First-principles data

magnesium zinc oxide Mg2ZnO3 in No. 123 | DD-r²SCANH with spin-orbit coupling | calculated Eg 5.49 eV
lanthanum nickel borocarbide in No. 139 | r2SCAN meta-GGA | calculated Eg 0.00 eV
strontium yttrium bismuth selenide Sr9Y2Bi2Se9 in No. 12 | HSE06 hybrid DFT | calculated Eg 1.56 eV
silver bromide in No. 63 | HSE06 hybrid DFT | calculated Eg 1.50 eV; vs measured: AgBr (NaCl structure, Fm-3m): band gap = 2.6 eV (298 K)
Ga2Ge2S5 in No. 33 | r2SCAN meta-GGA | calculated Eg 2.29 eV
LaAgAlTaO6 in F-43m | HSE06 hybrid DFT | calculated Eg 4.21 eV
hafnium zirconium oxide HfZr2O6 in No. 29 | r2SCAN meta-GGA | calculated Eg 4.43 eV
Cs2LiPO4 in No. 216 | HSE06 hybrid DFT | calculated Eg 6.81 eV
Zn4Re2Te5O26 in No. 147 | HSEsol | calculated Eg 2.70 eV
Sr6Mg2Sb2Te5 in R-3m | HSE06 hybrid DFT | calculated Eg 1.75 eV
Na2Te in P63/mmc | HSE06+D3 | calculated Eg 2.56 eV
Ba2BiTaO6 in R-3 | HSEsol | calculated Eg 3.47 eV; vs measured: Ba2BiTaO6 (R-3): band gap = 3.2 eV (film, 40 nm, optical absorption)